DFT results

[GGA-PBEsol] Co6BSiGe in P-6, spins ferromagnetic: volume = 10.1 Å³ per atom
[GGA-PBEsol] Ir7Al in Fm-3m: volume = 14.0 Å³ per atom
[AM05] vanadium(IV) oxyfluoride (VOF₂) in No. 15: volume = 11.8 Å³ per atom
[rSCAN] Cs3ScF6 in Fm-3m: volume = 22.2 Å³ per atom
[LDA] UNiGa₅ in No. 123 (remark: not the ground state; doubtful): volume = 16.2 Å³ per atom [experimental value: volume 17.32 Å³/atom (diffraction)]
[r²SCAN] Al₉Tl₃N₂ in No. 164: volume = 18.3 Å³ per atom
[r²SCAN] η-AuSn4 in Ccce, +3.6% uniaxial strain along [100]: volume = 25.8 Å³ per atom [experimental value: unstrained AuSn4 (Aea2): volume 24.84 Å³/atom (diffraction)]
[GGA-PBEsol] Zr₄Fe₇Ge₆ in No. 229 (remark: doubtful): volume = 14.1 Å³ per atom
[GGA-PBEsol] La₆GeSb₂ in No. 38: volume = 30.3 Å³ per atom
[MACE-MPA-0 (machine-learned potential)] Ti₃MoN₄ in No. 166: volume = 9.8 Å³ per atom
[PET-OMat-S (machine-learned potential)] FeCo3Si2 in C2/m, C2/m order with 41% unlike pairs: volume = 10.7 Å³ per atom
[r2SCAN+rVV10] TaCuTe5 in Cmcm: volume = 27.6 Å³ per atom
[GGA-PBEsol] ZrPo in No. 194: volume = 25.4 Å³ per atom [experimental value: volume 24.30 Å³/atom (diffraction)]
[MACE-MPA-0 (machine-learned potential)] Ta₂TiWCo₈ in No. 115: volume = 12.5 Å³ per atom
[PET-OMat-S+D3(BJ) (machine-learned potential)] argon (Ar) in No. 229, at 2 GPa: volume = 32.7 Å³ per atom
[r²SCAN] Ru₃Ni₃Ge₂Si₂ in No. 8, -0.5% biaxial strain in the (010) plane: volume = 13.7 Å³ per atom